Simulation summary

At the EAM (force field) level, D022 titanium trialuminide (-2.4% axial strain along [110] at fixed cross-section) (remark: doubtful: it relaxed to a cell whose proportions differ from the given one's by over 8%) shows a lowest optical phonon at the zone centre (negative if imaginary) of 171.1 cm⁻¹.
At the PBE+SOC level, cubic perovskite cesium trifluorostannate shows a bulk modulus of 41 GPa.
At the MACE-MPA-0 (machine-learned potential) level, V3NbC4 in P4/mmm shows a bulk modulus of 311 GPa.
When unstrained BAs (zinc blende, F-43m) is measured, the highest zone-centre phonon is 698 cm⁻¹ (single crystal, 294 K, Raman spectroscopy). According to rev-vdW-DF2, hexagonal boron monoarsenide in P63/mmc ((0001) in-plane biaxial strain of -3%) (remark: without LO-TO splitting) has a top optical phonon of 912 cm⁻¹.
According to SevenNet-l3i5 (machine-learned potential), HfWN2 in P-6 (+2.4% biaxial strain in the (0001) plane, other dimensions held) has an energy relative to the unstrained cell of 21.99 meV/atom and a mean in-plane stress, positive in tension of 11.72 GPa.
According to PW91, HfTiO4 in P4/nbm (started as Pban) has an energy relative to the P4/nbm structure of 0.000 meV/atom.
At the HSE06@PBE level, monoclinic CdMg5Te6 in C2 (+2% uniaxial deformation along [010]) shows a calculated smallest direct gap of 1.776 eV.
At the DFT (PBEsol) level, cubic AuBiLi2 in F-43m (2.5 GPa) shows a calculated band gap of 0.00 eV.
According to PW91, orthorhombic Si6Ta2Ti in C222 has a density of states within about 0.2 eV of the Fermi level of 0.244 states/eV per atom.
According to DFT (PBE), cubic C4SiTi3 in P-43m (remark: doubtful: it includes the strain energy of another functional's geometry) has an energy of formation of -0.09 eV per atom.
According to PBE+D3, orthorhombic ordered AgLiCl1.5Br0.5 in Pmm2 (remark: doubtful: it includes the strain energy of another functional's geometry) has an energy of formation of -1.17 eV per atom.
According to PET-OMat-S (machine-learned potential), orthorhombic Al8CaEu in Cmmm has a lowest optical phonon at the zone centre (negative if imaginary) of 70.86 cm⁻¹.
According to r2SCAN meta-GGA, C11b tungsten silicide has a density of states within about 0.2 eV of the Fermi level of 0.068 states/eV per atom.
At the r2SCAN meta-GGA level, monoclinic ordered Mg0.75Cd0.25O in Cm shows a calculated band gap of 1.93 eV.
At the r2SCAN meta-GGA level, In3Ga2AlP6 in Cm (+2% uniaxial strain along [100], other dimensions held) shows a hole mass (harmonic mean over directions) of 0.229 m_e, an energy relative to the unstrained cell of 4.134 meV/atom and a uniaxial stress, positive in tension of 2.948 GPa.
According to DFT (PBEsol), SnS2 in I-42d has an elastic constant C13 of 17.05 GPa, an elastic constant C33 of 29.99 GPa, an elastic constant C44 of 14.98 GPa, a longitudinal speed of sound in a polycrystal of 2.440 km/s, a transverse speed of sound in a polycrystal of 1.401 km/s and an elastic Debye temperature of 153.4 K.
At the DFT (PBE) level, rhombohedral ordered MgGe0.5Si0.5O3 in R3 shows a lattice constant a of 4.901 Å, a lattice constant c of 13.77 Å, a density of 4.266 g/cm³ and a mean distance to the nearest neighbour of 1.867 Å.
At the DFT (PBE) level, tetragonal HfNbO4 in P-4m2 ((001) in-plane biaxial strain of +1%) (remark: doubtful: the average over energy may be far from the value at the Fermi level itself, and can even change the other way) shows a density of states within about 0.2 eV of the Fermi level of 0.660 states/eV per atom.
At the PBEsol+D3 level, orthorhombic ordered CsPbCl1.5Br1.5 in Pmmm (remark: doubtful: it includes the strain energy of another functional's geometry) shows an energy of formation of -1.60 eV per atom.
At the DFT (PBEsol) level, tetragonal AgAuSb4Sm2 in P-4m2 (remark: not the ground state) shows a net moment of 1.38 μB per atom.
At the SevenNet-l3i5 (machine-learned potential) level, tetragonal Cl5InLi2 in I4/m shows an elastic constant C44 of 5.10 GPa, a Poisson's ratio (Hill average) of 0.293, a longitudinal speed of sound in a polycrystal of 3.509 km/s, a transverse speed of sound in a polycrystal of 1.899 km/s and an elastic Debye temperature of 219.8 K.
According to LAK, K2CdSiSe4 in I-4 (+1.5% uniaxial strain along [110], other dimensions held) has a calculated smallest direct gap of 2.617 eV.
According to RPBE, orthorhombic MnO4Sn in Cmmm has a largest spin moment on one atom of 2.727 μB.
According to HSE06 hybrid DFT, tetragonal Cl7K3Mn2 in I4/mmm has a calculated band gap of 4.11 eV.